{"compound": "Li2TaNbO6", "space_group": "R3", "method": "MACE-MPA-0 (machine-learned potential)", "V/N [A^3/atom]": 11.0}
{"compound": "NbOsO₄", "space_group": "Cmmm", "system": "uniaxial strain ∥ [100]: +1%", "method": "DFT-PBE", "V/N [A^3/atom]": 11.5}
{"compound": "rock salt GaN", "method": "MS2", "V/N [A^3/atom]": 9.5, "measured": "GaN (P63mc): volume = 11.52 Å³/atom (diffraction)"}
{"compound": "hexagonal Rb₃Sb", "space_group": "P6₃/mmc", "system": "biaxially strained by -2.4% in the (0001) plane", "method": "DFT-PBEsol", "V/N [A^3/atom]": 45.7}
{"compound": "SnCaHf₂O₆", "space_group": "Amm2", "method": "SevenNet-l3i5 (machine-learned potential)", "V/N [A^3/atom]": 14.3}
{"compound": "CsCl-type VMn", "system": "biaxially strained by -2% in the (001) plane", "method": "DFT-PBEsol", "V/N [A^3/atom]": 11.1, "measured": "unstrained VMn (Pm-3m): volume = 12.19 Å³/atom (diffraction)"}
{"compound": "Na₄MgAu", "space_group": "I422", "system": "biaxially strained by -1.5% in the (110) plane", "method": "DFT-PBE", "V/N [A^3/atom]": 28.6}
{"compound": "antifluorite Li2Te", "space_group": "Fm-3m", "method": "PET-OMat-S (machine-learned potential)", "V/N [A^3/atom]": 23.0, "measured": "volume = 22.93 Å³/atom (diffraction)"}
{"compound": "GaAl₂AsSb₂", "space_group": "Imm2", "system": "P = 1.5 GPa", "method": "PET-OMat-S (machine-learned potential)", "V/N [A^3/atom]": 27.2}
{"compound": "HfTi₆N₇", "space_group": "C2/m", "method": "SevenNet-0 (machine-learned potential)", "V/N [A^3/atom]": 9.9}
{"compound": "PtAu", "space_group": "P6̄m2", "method": "PBE+rVV10L", "V/N [A^3/atom]": 16.5}
{"compound": "ordered Cd₀.₇₅Zn₀.₂₅Te₀.₅Se₀.₅", "space_group": "Amm2", "system": "uniaxial strain ∥ [001]: -3.6%", "method": "DFT-r2SCAN", "V/N [A^3/atom]": 30.1}
{"compound": "wurtzite LiBr", "method": "vdW-DF2", "V/N [A^3/atom]": 27.0, "measured": "LiBr (Fm-3m): volume = 20.81 Å³/atom (diffraction)"}
{"compound": "Cd₂HgTe₃", "space_group": "I4̄m2", "system": "biaxially strained by -0.8% in the (001) plane", "method": "PET-OMAD-S (machine-learned potential)", "V/N [A^3/atom]": 34.2}
{"compound": "cryolite-type Na₃GdBr₆", "method": "PBE+U", "V/N [A^3/atom]": 31.4}
{"compound": "BiFeO₃", "space_group": "P4mm", "system": "P = 2 GPa", "method": "DFT (LDA)", "V/N [A^3/atom]": 12.3, "measured": "BiFeO3 (R3c) at ambient pressure: volume = 12.46 Å³/atom (298 K, diffraction)"}
{"compound": "SmNi4C4", "space_group": "P42/n", "method": "DFT-PBE", "V/N [A^3/atom]": 10.4}
{"compound": "ordered W₀.₇₅Mo₀.₂₅Si₂", "space_group": "C2/m", "system": "biaxially strained by -1.5% in the (010) plane", "method": "PET-OMat-S (machine-learned potential)", "V/N [A^3/atom]": 13.3}
{"compound": "MnFe2O4", "space_group": "F-43m", "method": "DFT-PBEsol", "V/N [A^3/atom]": 10.2, "measured": "MnFe2O4 (Fd-3m): volume = 10.96 Å³/atom (diffraction)"}
{"compound": "HfMoTi₂O₈", "space_group": "P2", "method": "PET-OMat-S (machine-learned potential)", "V/N [A^3/atom]": 12.8}
{"compound": "Gd₂GaAl₂", "space_group": "Fdd2", "method": "PBE+U", "V/N [A^3/atom]": 22.9}
{"compound": "CeO₂", "space_group": "P4₂/mnm", "method": "DFT-PBE", "V/N [A^3/atom]": 16.0, "measured": "CeO2 (Fm-3m): volume = 13.19 Å³/atom (295 K, diffraction)"}
{"compound": "ordered Mg₀.₂Zn₀.₈O", "space_group": "I4̄m2", "method": "AM05", "V/N [A^3/atom]": 11.9}
{"compound": "CoNi₃", "space_group": "R3̄m", "system": "biaxially strained by +3% in the (0001) plane", "method": "DFT-PBEsol", "V/N [A^3/atom]": 10.8}
{"compound": "Ti₄MoCN₄", "space_group": "Imm2", "system": "uniaxial strain ∥ [010]: +2.25%", "method": "DFT-PBE", "V/N [A^3/atom]": 9.9}
{"compound": "Hg2AsI", "space_group": "R-3m", "method": "DFT-PBE", "V/N [A^3/atom]": 28.9}
{"compound": "Y8NiIn3", "space_group": "P63mc", "method": "DFT-PBE", "V/N [A^3/atom]": 27.6}
{"compound": "Li₂PdO₂", "space_group": "Immm", "method": "r²SCAN+rVV10", "V/N [A^3/atom]": 10.2, "measured": "volume = 10.41 Å³/atom (diffraction)"}
{"compound": "4H-SiC", "method": "DFT-PBE", "V/N [A^3/atom]": 10.6, "measured": "SiC (R3m): volume = 10.35 Å³/atom (diffraction)"}
{"compound": "MgV₂O₄", "space_group": "Imma", "method": "PET-OMat-S (machine-learned potential)", "V/N [A^3/atom]": 11.2, "measured": "MgV2O4 (Fd-3m): volume = 10.66 Å³/atom (diffraction)"}
{"compound": "LaSi₂NbO₈", "space_group": "I4̄m2", "system": "biaxially strained by +0.8% in the (100) plane", "method": "DFT-PBEsol", "V/N [A^3/atom]": 11.9}
{"compound": "MnRuCo₂Ni₄", "space_group": "Pmm2", "method": "DFT-PBEsol", "V/N [A^3/atom]": 10.9}